* ferruccite (sodium borofluoride), +1% biaxial strain in the (001) plane: LDA total energy per atom referenced to zero strain 0.695 meV per atom, mean biaxial stress (tension positive) 1.022 GPa
* YSc2Al3N6 (C2/m), -1% biaxial strain in the (001) plane: PET-OMAD-S (machine-learned potential) V/N 10.3 Å3/atom
* MgSeO4 (Cmcm): PBEsol min. optical phonon freq. at Γ (imag. as negative) 114.3 cm⁻¹, one-third of the trace of the high-frequency dielectric tensor 3.028, static refractive index n(0) averaged over directions 1.740
* Sr3HfSn2O9 (P4/mmm): CHGNet 0.3.0 (machine-learned potential) min. optical phonon freq. at Γ (imag. as negative) -96.58 cm⁻¹
* ZnSc2S2Se2 (#35): LDA V/N 24.4 Å3/atom
* Cd7S5Se2 (#119): PBE+D3 computed direct gap Eg,dir 1.016 eV
* Zr5SiN8 (#216): PBEsol theoretical density 5.643 g/cm3, ⟨dNN⟩ 2.009 Å, a-axis length 8.887 Å, average first-shell bond length around the Zr site 2.185 Å
* Mg4CuGaO6 (#10), at 8 GPa: HSE06 computed direct gap Eg,dir 2.331 eV
* berlinite (AlPO4) (P3121): r2SCAN a-axis length 4.951 Å, unit-cell parameter c 10.97 Å, theoretical density 2.609 g/cm3, ⟨dNN⟩ 1.560 Å [experimental value: a = 4.942 Å (berlinite, 298 K, X-ray diffraction), density = 2.56 g/cm³ (trigonal, single crystal, 298 K)]
* CsLiBi2O6 (R3): MACE-MPA-0 (machine-learned potential) G_VRH 35.55 GPa, VRH-averaged elastic modulus E 84.09 GPa, stiffness matrix element C11 89.38 GPa, stiffness matrix element C12 15.76 GPa, stiffness matrix element C13 21.06 GPa, stiffness matrix element C33 105.0 GPa
* Li3Co4SbO8 (#12): r2SCAN largest single-site spin moment (m_max) 2.650 μ_B
* WRe (#65), -2% biaxial strain in the (100) plane: r2SCAN V/N 15.1 Å3/atom
* tin difluoride (#92), started as P41212: PBE computed band gap Eg 3.26 eV
* tiemannite (mercury(II) selenide): PBE+D3(BJ) G_VRH 12.47 GPa, VRH-averaged elastic modulus E 34.45 GPa, stiffness matrix element C11 56.74 GPa, stiffness matrix element C12 44.29 GPa, stiffness matrix element C44 19.80 GPa, VRH Poisson's ratio 0.382 [experimental value: shear modulus = 14.8 GPa (isotropic average of measured elastic constants), C11 = 62.2 GPa (zinc blende, 292 K, ultrasound), C12 = 44 GPa (cubic), C44 = 22.01 GPa (300 K, 10 MHz ultrasonic pulse-echo), Poisson's ratio = 0.361 (isotropic average of measured elastic constants)]
* ordered Sc0.5Al0.25Ga0.25N (#8): PBEsol theoretical density 4.992 g/cm3, ⟨dNN⟩ 2.105 Å, a-axis length 10.12 Å, b-axis length 3.053 Å, unit-cell parameter c 5.294 Å, conventional unit-cell parameter β 99.19 °
* Th2Ga (#140): PET-MAD-S 1.6 (machine-learned potential) min. optical phonon freq. at Γ (imag. as negative) 63.36 cm⁻¹
* tetragonal K2SnCl6 (P4/mnc): PBE+D3 computed band gap Eg 2.64 eV
* KNaH2Te2 (Pm), +2.4% uniaxial strain along [010]: PBE longest Na bond length in the first coordination shell 4.039 Å, average strain perpendicular to the loading direction -0.504 %
* W2Mo3 (C2/m), +2% uniaxial strain along [001]: r2SCAN longest Mo bond length in the first coordination shell 2.796 Å, average strain perpendicular to the loading direction -0.618 %
* Ga5AlP5Sb (P3m1), on the lattice of Ga5AlAs5Sb: PBEsol computed band gap Eg 0.00 eV
* Sr2BN2Cl (#166): PBEsol computed direct gap Eg,dir 2.929 eV
* ordered ZnSe0.5Te0.5 (#156), -1.2% uniaxial strain along [0001]: r2SCAN effective mass of electrons 0.13 m₀
* HfSi4CGe4 (#160): r2SCAN electronic DOS in a window of about ±0.2 eV centered on the Fermi energy 0.433 states/eV per atom
* Gd3Pd2SiAs2 (Cmcm): PBE+U V/N 21.1 Å3/atom
* CoNiSi (#216): LDA (remark: doubtful) density of states at the Fermi level 1.384 states/eV per atom, spin polarisation of the electronic states near the Fermi level -47.27 %, largest single-site spin moment (m_max) 0.634 μ_B
* MnFe2Ni9 (P4/mmm): PBEsol electronic DOS in a window of about ±0.4 eV centered on the Fermi energy 0.775 states/eV per atom, spin polarisation of the electronic states near the Fermi level -40.70 %, largest single-site spin moment (m_max) 3.570 μ_B
* carbon, two-dimensional crystal, +0.5% uniaxial strain in its plane, at right angles to a shortest lattice vector: GFN1-xTB (tight binding) (remark: doubtful: the k-mesh, or the interpolation on it, may be too coarse; without LO-TO splitting) highest Γ-point phonon frequency 1510 cm⁻¹
* AuCu3Sn4 (#10), +0.5% biaxial strain in the (001) plane: WC electronic DOS in a window of about ±0.2 eV centered on the Fermi energy 0.323 states/eV per atom
* ordered Sn0.25Si0.75 (#115): GW (G₀W₀@PBE) computed direct gap Eg,dir 0.928 eV
* ordered Ge0.5Si0.5O2 (#65): PBEsol+U V/N 8.6 Å3/atom
* Pt3IrAl4 (#146), +2% uniaxial strain along [0001]: PBEsol a-axis length 6.837 Å, unit-cell parameter c 8.544 Å, theoretical density 12.75 g/cm3, ⟨dNN⟩ 2.573 Å, shortest center-to-vertex distance in the Pt coordination polyhedron 2.572 Å, longest Pt bond length in the first coordination shell 3.054 Å
* ordered Ga0.75Al0.25As (#156), +1.5% uniaxial strain along [0001]: GFN1-xTB (tight binding) (remark: without LO-TO splitting) highest Γ-point phonon frequency 319 cm⁻¹